According to MACE-MPA-0 (machine-learned potential), trigonal In2GaP2As in P3m1 has a formation energy from the elements of -0.3 eV per atom.
At the PBE+U level, Li5V2Fe5O12 in C2 shows a net magnetization of 0.4 μB/atom.
According to SevenNet-0 (machine-learned potential), rhombohedral ZnSn4O5 in R-3m has a lowest zone-center optical phonon frequency (negative if imaginary) of -166.8 cm-1.
Measurements on SiC (R3m) find a volume of 10.36 Å³/atom (diffraction). At the DFT-LDA level, rhombohedral SiC in R-3m shows an average volume per atom of 11 Å3/atom.
According to SevenNet-0+D3(BJ) (machine-learned potential), RbLiBi2O4 in C2 has a lowest zone-center optical phonon frequency (negative if imaginary) of 33.58 cm-1.
At the SevenNet-l3i5 (machine-learned potential) level, cubic AgRbSe in F-43m shows an average volume per atom of 32 Å3/atom.
At the Tersoff (force field) level, GeSi3 in P3m1 (+2% biaxial strain in the (10-10) plane, other dimensions held) shows a strain energy per atom of 10.99 meV/atom and a ⟨σ∥⟩ (tension positive) of 4.080 GPa.
At the r2SCAN meta-GGA level, cubic TiGe in F-43m shows an average volume per atom of 25 Å3/atom.
At the rev-vdW-DF2 level, 2H-WSe2 in P6_3/mmc (+1.5% biaxial strain in the (0001) plane, other dimensions held) shows an effective mass of electrons of 0.53 mₑ.
According to GGA-PBE, hcp Ti (+0.75% uniaxial strain along [0001]) has a near-Fermi-level density of states (DOS, window half-width ≈ 0.2 eV) of 1.113 states/eV per atom, an average Fermi velocity of 2.668 10⁵ m/s, a strain energy per atom of 0.417 meV/atom and a σ (uniaxial, tension positive) of 1.100 GPa.
According to rigid-ion Morse (force field), MgCoO2 in Pmmm has an average volume per atom of 10 Å3/atom.
As measured, Cu (Fm-3m) has a shear modulus of 46 GPa (99.90% pure), a Young's modulus of 120 GPa (fcc), a C11 of 168 GPa (fcc, single crystal, 298 K) and a C12 of 122 GPa (fcc). According to optB86b-vdW, fcc Cu has a near-Fermi-level density of states (DOS, window half-width ≈ 0.2 eV) of 0.298 states/eV per atom, an average Fermi velocity of 11.05 10⁵ m/s, an isotropic shear modulus μ (Hill approximation) of 53.02 GPa, a Hill-averaged Young's modulus of 142.2 GPa, a c11 of 185.0 GPa and a c12 of 130.4 GPa.
As measured, GaIn3As4 (alloy, F-43m) has a band gap of 0.57 eV (13 K, photoluminescence). At the GGA-PBE level, monoclinic GaIn3As4 in Cm shows a computed bandgap of 0.0 eV.
According to WC, rhombohedral SnHfZn2O6 in R3 (-0.5% uniaxial strain along [11-20]) has a computed bandgap of 2.6 eV.
At the GGA-PBE level, trigonal In2BaSi2O8 in P-3 (remark: doubtful: it includes the strain energy of another functional's geometry) shows a formation energy from the elements of -2.3 eV per atom.
According to GGA-PBE, trigonal MoW2HfN4 in P-3m1 (+2.4% biaxial strain in the (11-20) plane, other dimensions held) has a near-Fermi-level density of states (DOS, window half-width ≈ 0.2 eV) of 0.383 states/eV per atom.